First-principles data

## FeB-type TiSi
PET-OMATPES (a learned potential that was trained on r2SCAN), at its own relaxed structure and not DFT's results
formation energy: -0.79 eV per atom
experimental value: formation enthalpy = -145 kJ/mol (direct reaction calorimetry)

## Fe2BP3O12 in P63/m
HSEsol results
formation energy: -2.29 eV per atom

## TaCl5 in C2/m
rev-vdW-DF2 results
formation energy: -1.52 eV per atom
experimental value: formation enthalpy = -859 kJ/mol, or -1.484 eV/atom (monoclinic, 298 K)

## TbB2 in P6/mmm
r2SCAN0 results
formation energy: -0.60 eV per atom

## Cs2HgCl4 in Pnma
r²SCAN results
formation energy: -1.67 eV per atom

## chalcopyrite AgAlTe2
vdW-DF2 results
formation energy: -0.45 eV per atom

## NdIr2 in Fd-3m, on the r2SCAN structure
RPA results
formation energy: -0.74 eV per atom
experimental value: formation enthalpy = -202.8 kJ/mol (powder, direct synthesis calorimetry)

## CsMnBr3 in P63/mmc
LDA results
formation energy: -1.12 eV per atom

## orthorhombic Ag8SnSe6
OFR2 results
formation energy: -0.16 eV per atom
experimental value: formation enthalpy = -0.2214 eV/atom (298 K, EMF)

## perovskite BaZrS3
r²SCAN results
formation energy: -2.14 eV per atom

## In2Te3 in Imm2
RPBE results
formation energy: -0.34 eV per atom
experimental value: In2Te3 (cubic, F-43m): formation enthalpy = -191.6 kJ/mol (298 K)

## alpha-alane (AlH3)
PBE+D3 results
formation energy: -0.03 eV per atom
experimental value: formation enthalpy = -11.42 kJ/mol (α, 298 K)

## tetragonal BaTiO3
BLYP results
formation energy: -3.21 eV per atom
experimental value: formation enthalpy = -1647 kJ/mol (298 K)

## Mn3Ta2O8 in I41/a
vdW-DF2 results
formation energy: -2.53 eV per atom

## CeNi2Al3 in P6/mmm
PBE+D3 results
formation energy: -0.59 eV per atom

## Pb3Bi(PO4)3 in Cc
BLYP results
formation energy: -1.93 eV per atom